Task: estimate the PET-OMat-S (machine-learned potential) result for Cs2NaLiTeSe [I212121].
Answer: cell volume per atom 36.0 A^3/atom

Task: estimate the r²SCAN result for cubic BAs [F-43m] (+1.8% shear strain between [110] and [001]).
Answer: calculated VBM–CBM gap 1.29 eV
In experiments on unstrained BAs (cubic (zinc blende), F-43m), the band gap is 1.82 eV (single crystal, 300 K, UV-visible absorption).

Task: estimate the r²SCAN result for TaW5 [Cmmm] (-1.2% uniaxial strain along [001]) (remark: without LO-TO splitting).
Answer: highest phonon wavenumber at q = 0 (without LO–TO splitting) 225 1/cm

Q: What does MACE-MPA-0 (machine-learned potential) give for MoCoP [P-62m]?
A: The polycrystalline shear modulus in the Voigt-Reuss-Hill approximation is 117.8 GPa, the E_Hill is 311.8 GPa, the C11 is 481.3 GPa, the C12 is 206.9 GPa, the C13 is 244.2 GPa and the C33 is 328.9 GPa.

Task: estimate the MACE-MPA-0 (machine-learned potential) result for LaAg5 [F-43m].
Answer: softest optical mode frequency at q = 0 (negative if unstable) 49.02 1/cm

Task: estimate the HSE06 result for CdAgBi [P63mc].
Answer: softest optical mode frequency at q = 0 (negative if unstable) 35.67 1/cm

Q: What does PBEsol give for Al2PSb [R3m] ((10-10) in-plane biaxial strain of -3%)?
A: The softest optical mode frequency at q = 0 (negative if unstable) is 56.38 1/cm, the Tr(κL)/3 at 300 K is 25.80 W/m-K, the lattice thermal conductivity κ⊥ (normal to c) at 300 K is 28.27 W/m-K, the lattice contribution to the c-axis thermal conductivity at 300 K is 20.88 W/m-K and the orientation-averaged phonon thermal conductivity at 300 K for isotopically pure material is 26.14 W/m-K.

Task: estimate the r²SCAN+SOC result for KLa2NbO6 [C2/m] ((001) in-plane biaxial strain of +1%).
Answer: calculated minimum vertical band gap 4.276 eV

Q: What does PET-OMat-S+D3(BJ) (machine-learned potential) give for In2Ga4As3Sb3 [P3m1]?
A: The C44 is 24.34 GPa, the Voigt-Reuss-Hill Poisson ratio ν_VRH is 0.277, the Vickers hardness (empirical model) is 4.232 GPa, the polycrystalline longitudinal elastic wave velocity vl is 4.073 km/s, the vt (polycrystal) is 2.261 km/s and the elastic Debye temperature θD is 247.7 K.

Q: What does HSE12s give for AlB2-type MgB2 [P6/mmm]?
A: The calculated VBM–CBM gap is 0.00 eV.
Experiment gives it a band gap of 0 eV (a metal, no gap).

Q: What does r²SCAN give for WMo3C4 [P-6m2]?
A: The ρ(300 K) is 9.5 uOhm cm.

Task: estimate the rVV10 result for Hf3Se4Te2 [P3m1].
Answer: calculated VBM–CBM gap 0.00 eV